hybrid DFT (HSE06) predicts that Sn2Ge3Si3 [Cm] has a calculated minimum direct band gap of 0.843 eV.
HSE06@PBE gives MgZn₂Te₃ [P3m1] (under 2 GPa pressure) a calculated minimum direct band gap of 2.209 eV.
r²SCANh gives Sr₃SiSe [P3m1] (under 1 GPa pressure) a calculated minimum direct band gap of 1.288 eV.
HSE06@PBE predicts that ordered GeS₀.₁₂₅Se₀.₈₇₅ [Pm] (under biaxial strain of -1.2% in the (001) plane) has a calculated minimum direct band gap of 1.286 eV.
DFT-PBEsol gives HfZrGe₂O₈ [P422] (keeping the HfZrTi₂O₈ lattice) a calculated minimum direct band gap of 3.378 eV.
HSE06@PBE gives LiInCl₄ [R3̄m] (under 2 GPa pressure) a calculated minimum direct band gap of 3.902 eV.
GW (G₀W₀@PBE) predicts that Al₃As₂Sb [P3m1] ((112̄0) biaxial strain, ε∥ = -4.5%, ε⊥ = 0) has a calculated minimum direct band gap of 1.596 eV.
PBEsol0 predicts that ScGe₂SbTe₅ [P3m1] has a calculated minimum direct band gap of 1.274 eV.
PBE0@PBE predicts that ordered Mg₀.₅Zn₀.₅O [R3̄m] has a calculated minimum direct band gap of 5.579 eV. In the lab, Mg0.5Zn0.5O (alloy, P63mc) shows a band gap of 4.5 eV (film).
GW (G₀W₀@PBE) gives TiSiC2 [P3m1] (+4.5% uniaxial strain along [1-100]) a calculated minimum direct band gap of 1.556 eV.
HSE06@PBE gives HfO2 [P42/nmc] (+0.75% biaxial strain in the (001) plane) a calculated minimum direct band gap of 6.526 eV. In the lab, unstrained HfO2 (monoclinic, P21/c) shows a smallest direct gap of 5.61 eV (powder, 300 K, diffuse reflectance).
PBE0 predicts that ordered CdS₀.₅Se₀.₅ [Cm] ((100) biaxial strain, ε∥ = +1%, ε⊥ = 0) has a calculated minimum direct band gap of 2.296 eV.